Computed values

Compound; Symmetry; System; Functional; Remark; Result; experiment
Al2Zn3Sb2Te3; P1; wavelength: 10600; crystal optics for second-harmonic generation (r2SCAN+rVV10's bands, shifted to HSE06's gap); -; "birefringence at 10600 nm 0.042; shortest phase-matched harmonic 1401 nm"; -
Ir6FeSc; Fm-3m; -; r2SCAN meta-GGA; -; energy of formation -0.35 eV/atom; -
Sc3ZrIn2N2; P3m1; -; linear response in PBEsol; -; electron-phonon coupling λ 0.30; -
zinc-blende boron nitride; -; -; DD-RSH-CAM; -; calculated band gap 6.56 eV; band gap 6.5 eV (cubic)
Al4RhLaSi2; P4/mmm; -; r2SCAN meta-GGA; -; energy of formation -0.68 eV/atom; -
In4YbBa; P-6m2; -; DFT (PBE); -; volume 30.6 Å³/atom; -
HgRaTeS; P63mc; -; HSE06 hybrid DFT; -; calculated least direct gap 1.01 eV; -
Ca4In5N4; I4/mmm; -; r2SCAN+rVV10; -; volume 18.6 Å³/atom; -
NiSrN; P42/mmc; -; r2SCAN+rVV10; -; "density 5.42 g/cm³; cohesive energy 4.55 eV/atom"; -
TaSbO4; P-1; -; r2SCAN meta-GGA; -; volume 13.9 Å³/atom; TaSbO4 (Pnna): volume 13.37 Å³/atom (diffraction)
AlGa2Nb; I-4m2; -; DFT (PBEsol); -; phonon-limited resistivity at 300 K 20.8 μΩ cm; -
YAsO4 (yttrium arsenate); I41/amd; temperature: 300, grain: 20; Boltzmann equation in PET-MAD, on a structure that the potential relaxed and DFT didn't; -; "mean lattice thermal conductivity at 300 K by the Boltzmann equation in a learned potential 13.97 W/(m K); lattice thermal conductivity in its best direction at 300 K by the Boltzmann equation in a learned potential 20.10 W/(m K); lattice thermal conductivity in its worst direction at 300 K by the Boltzmann equation in a learned potential 10.91 W/(m K); ratio of the best direction's lattice thermal conductivity to the worst's at 300 K by the Boltzmann equation in a learned potential 1.84; mean lattice thermal conductivity with one isotope of each element at 300 K by the Boltzmann equation in a learned potential 14.00 W/(m K); mean width of the phonons, as a share of their frequency, at 300 K by the Boltzmann equation in a learned potential 1.1 %"; -
Na3SbAs2F18; R-3; -; r2SCAN meta-GGA; -; "density 3.42 g/cm³; energy above competing phases 1 meV/atom; cohesive energy 3.77 eV/atom"; -
TcRu3Ge4; P21; -; r2SCAN meta-GGA; -; "density 10.01 g/cm³; energy above competing phases 42 meV/atom; cohesive energy 5.32 eV/atom; states at Fermi level 0.43 per eV per atom"; -
Ga4Ni3Na6K2; C2/m; -; r2SCAN+rVV10; -; net moment 0.00 μB/atom; -
hexagonal SrNiO3; P63/mmc; -; r2SCAN+U+rVV10; -; energy of formation -1.86 eV/atom; -
Li2WO6Te; R3; -; r2SCAN+rVV10; -; "highest vibration at Γ, without the longitudinal shift 910 cm⁻¹; scattering efficiency of the strongest Raman line between 120 and 400 cm⁻¹ 479.8 10⁻⁹ per cm and steradian; scattering efficiency of all the Raman lines between 120 and 400 cm⁻¹, longitudinal ones aside 1707.8 10⁻⁹ per cm and steradian; share of the strongest Raman line between 120 and 400 cm⁻¹ in the spectrum's area 12 %"; -
1T-silicon ditelluride; P-3m1; -; r2SCAN+rVV10, from the optical spectrum; -; plasma energy of the free electrons 3.50 eV; -
Ba3Ra2Ge3; Fmmm; -; r2SCAN meta-GGA; -; net moment 0.00 μB/atom; -
Zr4P3Te; P63/mmc; -; r2SCAN meta-GGA; -; energy of formation -1.43 eV/atom; -
LiMgIn2; I4/mmm; wavelength: 300, thickness: 10; DFT (PBEsol); -; "chroma C* 2; share of sunlight that a flat surface absorbs 19 %; transmittance of daylight through a film 10 nm thick 25 %; width of the hyperbolic range of photon energy 0.00 eV; contrast of the reflectance between polarisations at 300 nm 6 points"; -
LuAgTe2; P-4n2; -; r2SCAN meta-GGA; -; energy of formation -0.97 eV/atom; -
CdRh2Hf; Fm-3m; wavelength: 633, thickness: 10; PBEsol, from the optical spectrum; -; plasma energy of the free electrons 3.31 eV; -
KInC2O6; R-3; -; HSE06 hybrid DFT; without LO-TO splitting; top optical phonon 1455 cm-1; -